First-principles data

GGA-PBEsol predicts that BaPt2Zn2 (I4/mmm) (at 3 GPa) has a volume of 19.7 Å³ per atom.
r2SCAN+rVV10 predicts that CaFe2HfO6 (R3, #146) (remark: not the ground state) has a volume of 11.5 Å³ per atom.
GGA-PBEsol predicts that Cu3Ru (Cmmm, #65) has a volume of 12.0 Å³ per atom.
SG4 gives Cs2Na3LiAsP (Pm) a volume of 30.6 Å³ per atom.
mBEEF gives marcasite iron ditelluride (Pnnm, #58) (at 1.5 GPa) a volume of 20.2 Å³ per atom. As measured, FeTe2 (Pnnm) at ambient pressure has a volume of 21.44 Å³/atom (diffraction).
r2SCAN+D3(BJ) gives GeSbSe3 (R-3, #148) a volume of 26.7 Å³ per atom.
r2SCAN+rVV10 gives L12-ordered Fe3Pt a volume of 13.0 Å³ per atom. When Fe3Pt (Pm-3m) is measured, the volume is 14.49 Å³/atom (diffraction).
MEAM (force field) gives V5Ni (P2/m) (+1.5% biaxial strain in the (001) plane) a volume of 13.4 Å³ per atom.
HSE gives DyGeMn2Si (I4mm, #107) (remark: doubtful) a volume of 18.4 Å³ per atom.
HSE gives Ge2Ru3Ta (P4/mmm, #123) (+1.6% strain applied along the [001] axis) a volume of 14.2 Å³ per atom.
HSE06+D3 gives AgCaISe (R-3m, #166) a volume of 29.6 Å³ per atom.
rVV10 predicts that Sc2Br4ICl (Cm) has a volume of 31.2 Å³ per atom.
SCAN gives Ca2CdNSb (P4/mmm) a volume of 21.5 Å³ per atom.
GGA-PBEsol gives As3Ga4N (Amm2, #38) a volume of 19.5 Å³ per atom.
r2SCAN+SOC gives C4HfMoNb2 (P2/m, #10) a volume of 11.3 Å³ per atom.
HSE gives CoInSi (P21/m) (+3% biaxial strain in the (010) plane) a volume of 15.6 Å³ per atom.
PBEsol+D3 gives FI2La (P6_3/mmc, #194) a volume of 29.7 Å³ per atom.
PET-OMAD-S (machine-learned potential) predicts that SiC2N4 (Pn-3m) (at 2 GPa) has a volume of 20.8 Å³ per atom.
BLYP gives Al3LaPt (I4mm, #107) a volume of 21.8 Å³ per atom.
AM05 predicts that Au2Be (I4/mmm, #139) has a volume of 13.9 Å³ per atom.
GGA-PBEsol gives InGa2 (Fd-3m) a volume of 20.7 Å³ per atom.
OFR2 predicts that Bi2Hf3 (R-3m, #166) has a volume of 24.4 Å³ per atom.
DFT-LDA predicts that Ge6S5Se (C2/m) has a volume of 18.9 Å³ per atom.
HSE gives As2GeSn (I-42d, #122) a volume of 25.2 Å³ per atom.
r²SCAN predicts that Cs4BeBi2 (R-3m) has a volume of 53.1 Å³ per atom.
MACE-MPA-0 (machine-learned potential) gives NiPd3Zn4As4 (P-43m) a volume of 17.2 Å³ per atom.
GGA-PBEsol gives AlCa2NaS4 (I-42m, #121) a volume of 24.9 Å³ per atom.
GGA-PBEsol predicts that CoPd5 (P-62m) (+0.75% biaxial strain in the (10-10) plane) has a volume of 14.2 Å³ per atom.
rVV10 predicts that Se3Te5Ti2W2 (Pm, #6) has a volume of 25.6 Å³ per atom.
PET-OMAD-S (machine-learned potential) gives AlRuY (P-62m, #189) a volume of 18.3 Å³ per atom.
rev-vdW-DF2 gives alpha-tungstic oxide (P4/ncc, #130) a volume of 13.6 Å³ per atom. Experiment gives it a volume of 13.74 Å³/atom (diffraction).
r2SCAN+D4 predicts that AgCl4K3 (Cmmm, #65) has a volume of 27.8 Å³ per atom.